Computed values

With r²SCAN, we obtain for MnCoPt (P4/nmm) a volumetric mass density of 12.63 g/cm³, an atomisation energy per atom of 4.83 eV per atom and an electronic DOS g(E$_{F}$) of 0.484 per eV per atom.
With r²SCAN, we obtain for potassium osmium oxide (KOsO$_{3}$) (R$\bar{3}$) a mean atomic volume of 15 A^3/atom.
With r²SCAN, we obtain for B$_{4}$O$_{7}$Sr (Pmn2$_{1}$) a volumetric mass density of 4.01 g/cm³, an energy relative to competing phases of -24 meV/atom and an atomisation energy per atom of 6.69 eV per atom. In the lab, it shows a density of 4 g/cm³.
With r²SCAN+rVV10, we obtain for copper tungsten selenide (Cu$_{4}$WSe$_{5}$) (I$\bar{4}$) a mean atomic volume of 22 A^3/atom.
Calculations on Nb$_{6}$RhAu intermetallic (Pm$\bar{3}$) with r²SCAN yield a volumetric mass density of 10.23 g/cm³, an energy relative to competing phases of -1 meV/atom, an atomisation energy per atom of 6.15 eV per atom and an electronic DOS g(E$_{F}$) of 0.87 per eV per atom.
With PBE force theorem, mean field, we obtain for nickel palladium oxide (Ni$_{2}$PdO$_{3}$) (P$\bar{3}$m1) (transition: Néel) a Néel temperature in the mean-field approximation (force theorem) of 758 K.
Calculations on magnesium platinum oxide (MgPtO$_{3}$) (R$\bar{3}$) with HSE06 yield a calculated smallest direct gap of 3.97 eV.
With PBE, we obtain for CsCl-type AgGd a mean atomic volume of 25 A^3/atom. In the lab, it shows a volume of 24.11 Å³/atom (diffraction).